According to hybrid DFT (HSE06), KAgCu2Cl4 (I222, orthorhombic) has a theoretical direct band gap of 4.12 eV and a theoretical E_g^SOC of 3.10 eV.
According to DFT (r2SCAN), RbK2PtO2 (Pnnm, orthorhombic) has a Pt–O nearest-neighbor distance of 1.94 Å, a K–O nearest-neighbor distance of 2.56 Å and a Rb–O nearest-neighbor distance of 3.01 Å.
According to r²SCAN+rVV10, the 121Sb Mössbauer spectrum of Sn4SbTe2S (P2/m) has an isomer shift at Sb nuclei (InSb standard) of -0.58 mm/s, a Sb quadrupole coupling constant of -2.03 mm/s, a V_zz(Sb) of 4.63 ×10²¹ V/m² and an asymmetry parameter η of the Sb EFG tensor of 0.43.
According to DFT (r2SCAN), SrZr(AsO4)2 (P-3m1, trigonal) has a V_zz(Sr) of -6.40 ×10²¹ V/m², an asymmetry parameter η of the Sr EFG tensor of 0.00, an abs(C_Q) for Sr of 47.2 MHz, a highest ν_NQR(Sr) of 7.87 MHz, a V_zz(Zr) of -5.09 ×10²¹ V/m² and an asymmetry parameter η of the Zr EFG tensor of 0.00.
At the DFT (r2SCAN) level, ZrAl2Si (I4/mmm, tetragonal) shows a plasma frequency ω_p of 4.79 eV, a v_F,rms of 6.05 ×10⁵ m/s, a bulk resistivity × electron mean free path of 13.6 ×10⁻¹⁶ Ω m², a minimum plasma frequency of 4.48 eV, a maximum plasma frequency of 5.35 eV and a ρλ along the most favorable axis of 11.5 ×10⁻¹⁶ Ω m².
According to r²SCAN+U, BaSr2FeO5 (Immm) has a bulk elastic modulus of 108 GPa.
According to DFT (r2SCAN), dilithium hydrogen phosphate (Pmn21, orthorhombic) has an energy above hull (E_hull) of 35 meV atom⁻¹, a cohesion energy of 4.77 eV/atom and a calculated density of 2.32 g/cc.
According to r²SCAN+U, Ag2PuO4 (Cmmm) has a volume per atom of 18.4 Å3/atom.
At the DFT (r2SCAN) level, Sr3ZnRhO6 (R-3c, rhombohedral) shows an avg. Bader charge (Sr) of 1.59 e, an avg. Bader charge (Zn) of 1.27 e, an avg. Bader charge (Rh) of 1.49 e and an avg. Bader charge (O) of -1.25 e.
According to DFT (r2SCAN), CaNi4Si4 (I4/m, tetragonal) has a hyperbolic spectral bandwidth Δ(ħω) of 0.00 eV and an average interband contribution to Im(ε) in the 800–2500 nm range of 8.7.
At the r²SCAN+U shifted to the HSE06 gap level, Sr2MnGaO5 (Fmmm) shows a refractive index n along [100] at λ = 589 nm of 2.03, a b-axis refractive index at 589 nm of 2.02 and a refractive index at 589 nm for light polarized along c of 1.93.
According to hybrid DFT (HSE06), silver yttrium molybdate (P-1, triclinic) has a theoretical direct band gap of 3.36 eV and a theoretical E_g^SOC of 3.06 eV.
At the r²SCAN+U level, Ba3Zr2MoO9 (C2/m, monoclinic) shows a V_zz(Zr) of -1.66 ×10²¹ V/m², an asymmetry parameter η of the Zr EFG tensor of 0.24, an abs(C_Q) for Zr of 7.08 MHz, a highest ν_NQR(Zr) of 2.10 MHz, a V_zz(Mo) of -10.1 ×10²¹ V/m² and an asymmetry parameter η of the Mo EFG tensor of 0.07.
At the DFT (r2SCAN) level, Zr2Fe2Ir2GaAl (P-4m2) shows a V_zz(Al) of -0.11 ×10²¹ V/m², an asymmetry parameter η of the Al EFG tensor of 0.00, an abs(C_Q) for Al of 0.391 MHz and a highest ν_NQR(Al) of 0.117 MHz.
According to DFT (r2SCAN), GdMo2SbO9 (C2/c) has a Gd-projected spin moment magnitude from a calculation with spin-orbit coupling of 6.86 Bohr magnetons and a net spin moment μ_S from a spin-orbit calculation of 6.97 μB per formula unit.
According to DFT (r2SCAN), MgTi3N (Pm-3m, cubic) has an absorption cross section per unit volume of a small sphere in water from 400 to 700 nm of 15 μm²/μm³ and an absorption cross section per unit volume of a small sphere in water from 700 to 1350 nm of 5.0 μm²/μm³.
According to DFT (r2SCAN), Ca3Zn8Sn3 (Immm, orthorhombic) has an ε_2 at 0.5 eV excluding the intraband (Drude) term of 84, an ε_2 at 0.75 eV excluding the intraband (Drude) term of 72, an ε_2 at 1 eV excluding the intraband (Drude) term of 51, an ε_2 at 1.25 eV excluding the intraband (Drude) term of 34, an ε_2 at 1.5 eV excluding the intraband (Drude) term of 30 and an ε_2 at 2 eV excluding the intraband (Drude) term of 21.
According to r²SCAN+U, VP2O7 (Fdd2, orthorhombic) has a V_zz(V) of 7.07 ×10²¹ V/m², an asymmetry parameter η of the V EFG tensor of 0.10, an abs(C_Q) for V of 8.89 MHz, a highest ν_NQR(V) of 1.90 MHz, a V_zz(P) of -6.13 ×10²¹ V/m² and an asymmetry parameter η of the P EFG tensor of 0.79.
According to hybrid DFT (HSE06), BaCuCm2O5 (P4/mbm, tetragonal) has a theoretical band gap of 3.37 eV.
At the r²SCAN+rVV10 level, the 237Np Mössbauer spectrum of NpSbTe (P4/nmm) shows an isomer shift at Np nuclei (NpAl2 standard) of 25 mm/s.
At the r²SCAN shifted to the HSE06 gap level, antimony pentoxide (Cmcm, orthorhombic) shows a n(0) of 1.90, an electronic dielectric constant of 3.63, a n(589 nm) of 1.97, a birefringence Δn at long wavelengths of 0.073, a refractive-index anisotropy at 589 nm of 0.139 and a lowest photon energy with direct absorption coefficient α_dir ≥ 1 μm⁻¹ of 3.37 eV. Measurements on Sb2O5 (C2/c) find a refractive index of 2 (at 589 nm).
According to DFT (r2SCAN), Ru5InSi4 (P4/mmm, tetragonal) has a volume per atom of 13.2 Å3/atom.
According to r²SCAN+rVV10 shifted to the HSE06 gap, C9H12Cl2CuN4 (P-1, triclinic) has a n(0) of 1.75, an electronic dielectric constant of 3.06, a n(589 nm) of 1.79, a birefringence Δn at long wavelengths of 0.316, a refractive-index anisotropy at 589 nm of 0.349 and a V_d of 25.
At the r²SCAN+rVV10 level, ordered Cs0.5Li0.5TlSe (Pmc21, orthorhombic) shows a mean Cs Bader volume of 37.9 Å^3, a mean Li Bader volume of 4.0 Å^3, a mean Tl Bader volume of 32.7 Å^3 and a mean Se Bader volume of 40.8 Å^3.
According to DFT (r2SCAN), 2H-copper aluminum oxide (P63/mmc, hexagonal) has a ∂E_g/∂p of 19.3 meV/GPa, a theoretical slope of E_g versus the natural logarithm of volume of -3.49 eV, a theoretical direct-gap volume deformation potential a_V of 1.36 eV and a bulk modulus B of 181 GPa. Measurements on CuAlO2 (R-3m) find a bulk modulus of 200 GPa (high-pressure X-ray diffraction).
According to DFT (r2SCAN), TiNbPd4 (Pmmm, orthorhombic) has a shortest Pd–Pd distance of 2.73 Å, a Ti–Pd nearest-neighbor distance of 2.73 Å and a Nb–Pd nearest-neighbor distance of 2.76 Å.
At the DFT (r2SCAN) level, La2Cu3Ga4Sn (P-4m2) shows an ε_2 at 3 eV excluding the intraband (Drude) term of 14 and an ε_2 at 5 eV excluding the intraband (Drude) term of 9.2.
According to r²SCAN+rVV10, HgHfSe2 (R-3m) has a volume per atom of 26.8 Å3/atom.
According to r²SCAN+rVV10, SrLaAgTe3 (Cmcm, orthorhombic) has a ∂E_g/∂p of -37.7 meV/GPa, a theoretical slope of E_g versus the natural logarithm of volume of 1.43 eV, a theoretical direct-gap volume deformation potential a_V of 0.95 eV and a bulk modulus B of 37.9 GPa.
At the DFT (r2SCAN) level, KAlP2O7 (P21/c, monoclinic) shows a number of electrons in occupied 2p states per O atom of 5.1 and a mean energy of the filled oxygen 2p states measured from the valence band edge of -2.98 eV.
At the r²SCAN+U level, V2O3 (P-1) shows a volume per atom of 9.8 Å3/atom. Experimentally, V2O3 (R-3c) has a volume of 9.86 Å³/atom (diffraction).
According to r²SCAN+rVV10, SrZrBi2 (R-3m, rhombohedral) has an abs(C_Q) for Zr of 11.4 MHz, a highest ν_NQR(Zr) of 3.42 MHz, a V_zz(Bi) of -8.07 ×10²¹ V/m², an asymmetry parameter η of the Bi EFG tensor of 0.00, an abs(C_Q) for Bi of 82.3 MHz and a highest ν_NQR(Bi) of 13.7 MHz.